Computed values

Within GGA-PBEsol, tetragonal VIr is found to have an atomic volume of 13 Å³ per atom. Experiment gives VIr (P4/mmm) a volume of 14.00 Å³/atom (diffraction).

Within r²SCAN-L, Al2TaC2 [Immm] (at 3 GPa) is found to have an atomic volume of 12 Å³ per atom.

SrNiF6 [R-3] was studied in LDA+U, where its atomic volume equals 12 Å³ per atom. Measurements on SrNiF6 (R-3m) find a volume of 12.02 Å³/atom (diffraction).

Within r²SCAN+rVV10, Pb5Si3Ge2 [Cm] is found to have an atomic volume of 30 Å³ per atom.

Within PET-OMat-S (machine-learned potential), Cr2TaWN4 [P3m1] is found to have an atomic volume of 12 Å³ per atom.

Within PET-OMat-S (machine-learned potential), Ti3AlTe6 [R-3] is found to have an atomic volume of 26 Å³ per atom.

Within GGA-PBEsol, MnCo [Pm-3m] is found to have an atomic volume of 11 Å³ per atom.

Within GGA-PBEsol, Cu2In3Bi2 [C2/m] is found to have an atomic volume of 23 Å³ per atom.

Sr2VNbO6 [C2/m] (in the ferromagnetic phase) was studied in GGA-PBEsol, where its atomic volume equals 12 Å³ per atom.

Within PET-OMat-S (machine-learned potential), Pb3GeS2Se2 [Cmmm] is found to have an atomic volume of 27 Å³ per atom.

Within MACE-MPA-0 (machine-learned potential), Cd2SnS3 [C2/c] is found to have an atomic volume of 22 Å³ per atom.

MoWTe4 [P-6m2] was studied in rev-vdW-DF2, where its atomic volume equals 25 Å³ per atom.

CF4 phase II was studied in PET-OMat-S+D3(BJ) (machine-learned potential), where its atomic volume equals 14 Å³ per atom. In experiments on it, the volume is 13.32 Å³/atom (diffraction).

Within HSE, monoclinic Ba2BiTaO6 ((010) plane strained biaxially by -3%) is found to have an atomic volume of 15 Å³ per atom.

HfSn3O8 [P422] was studied in r²SCAN, where its atomic volume equals 11 Å³ per atom.

Ta3NbO6 [P-1] was studied in r²SCAN, where its atomic volume equals 14 Å³ per atom.

TiTa4 [Fmmm] was studied in GGA-PBEsol, where its atomic volume equals 17 Å³ per atom.

Within r²SCAN, Ti4CrN4 [I4/m] is found to have an atomic volume of 10 Å³ per atom.

Within GGA-PBEsol, Nb4N3 [Cmmm] is found to have an atomic volume of 12 Å³ per atom.

Within SevenNet-0 (machine-learned potential), ZrMoWO8 [Cm] (-0.75% [010] uniaxial strain) is found to have an atomic volume of 18 Å³ per atom.

TaMo6 [I4/mmm] was studied in HISS, where its atomic volume equals 16 Å³ per atom.

MnSe [R-3m] was studied in GGA-PBEsol, where its atomic volume equals 19 Å³ per atom. Measurements on MnSe (P63mc) find a volume of 24.70 Å³/atom (diffraction).

Within SevenNet-0 (machine-learned potential), TcCuF6 [R-3] ((0001) plane strained biaxially by +0.75%) is found to have an atomic volume of 14 Å³ per atom.

Sc2Mn2Ga2C [C2/m] (at 20 GPa) was studied in MACE-MPA-0 (machine-learned potential) (remark: doubtful: it relaxed to a cell whose proportions differ from the given one's by over 8%), where its atomic volume equals 13 Å³ per atom.

Within PET-OMAD-S (machine-learned potential), BaNbAs2 [R-3m] is found to have an atomic volume of 24 Å³ per atom.

Y2Co4Si3P [P4mm] (AFM, alternating (100) planes) was studied in GGA-PBEsol, where its atomic volume equals 14 Å³ per atom.

Within GGA-PBEsol, Y3Hg2Al7 [R-3m] is found to have an atomic volume of 20 Å³ per atom.

Within GGA-PBEsol, Rb2KAu3Sb2 [R-3m] is found to have an atomic volume of 31 Å³ per atom.

8H-ZnS [P63mc] (+2.4% biaxial strain in the (11-20) plane) was studied in HSE, where its atomic volume equals 21 Å³ per atom. Experiment gives unstrained ZnS (8-layer polytype, P63mc) a volume of 19.71 Å³/atom (diffraction).

Within HSE, TaMoW2 [Fm-3m] is found to have an atomic volume of 16 Å³ per atom.

LiGaTe2 [I4/mcm] was studied in PET-MAD-S 1.6 (machine-learned potential), where its atomic volume equals 27 Å³ per atom.

C8H7SbO2 [P2_1] was studied in rVV10, where its atomic volume equals 12 Å³ per atom.